Calculated properties

LaIrPtSi₂ (space group No. 129) by N12-SX => calculated band gap 0.00 eV
LaNi2Si2 (space group P4/nmm) by vdW-DF3-opt1 => density of states within about 0.4 eV of the Fermi level 0.636 states/eV per atom
In3AlP4 (space group I-42m), Pb substituting for In (site 1 of 2), 1 in 12 by PBEsol+D3 => calculated widest gap near the Fermi level 0.564 eV, calculated gap between filled and empty levels 0.000 eV [measured: In3AlP4 (alloy, P63mc): band gap = 2.05 eV (nanostructure, 300 K, cathodoluminescence)]
NiGaAlO₄ (space group No. 74), V_O⁰ (next to 1 Al, 1 Ga and 2 Ni), 28 atoms per supercell by PBEsol+DMFT (remark: not the ground state) => largest lasting moment of a d shell in the paramagnet 1.863 μB, largest instantaneous moment of a d shell 1.899 μB
Pt₄PdCu₄ (space group No. 139), (100) slab, 8.0 Å thick film by PET-OMAD-S (machine-learned potential) => surface energy 2.29 J/m2
CuSnBiSe₃ (space group No. 11), (001) slab, 8.8 Å thick film by DFT-PBEsol => surface energy 0.25 J/m2
TaPt8 (space group I4/mmm) by PET-MAD-S 1.6 (machine-learned potential) => volume 15.5 Å³/atom
CaYS₂ (space group No. 194), (112̄0) slab, 3.9 Å thick film by DFT (LDA) => work function 3.00 eV
Fe₅Co₄Ge (space group No. 12) by WC => magnetic moment 1.91 μB/atom
Cs2H2SSe (space group P1), neutral H vacancy (next to 1 S), 36-atom cell by DFT-PBEsol => calculated widest gap near the Fermi level 2.685 eV, calculated gap between filled and empty levels 0.099 eV
CoNi₅ (space group No. 123), (101) slab, 4.8 Å thick film by DFT-r2SCAN => surface energy 2.47 J/m2
HfSnS4 (space group Pmc21), sheet, 2 layers by TASK => calculated smallest direct gap 1.924 eV
Zr₂AuAg (space group No. 139), (100) slab, 8.5 Å thick film by DFT-PBEsol => surface energy 1.64 J/m2
MnCoPtAl (space group F-43m), (110) surface, 8.4 Å film by LDA (VWN) (remark: doubtful) => spin polarisation near the Fermi level -15.86 %
Pt2AuCu5 (space group I4/mmm), neutral Pt-on-Cu antisite (next to 2 Au, 6 Cu and 4 Pt), 32-atom cell by DFT-r2SCAN => density of states within about 0.4 eV of the Fermi level 0.424 states/eV per atom
HfRh4Zn2Si (space group P4/mmm), Ge substituting for Si, 1 in 4 by DFT-HSE06 => substitution energy 0.58 eV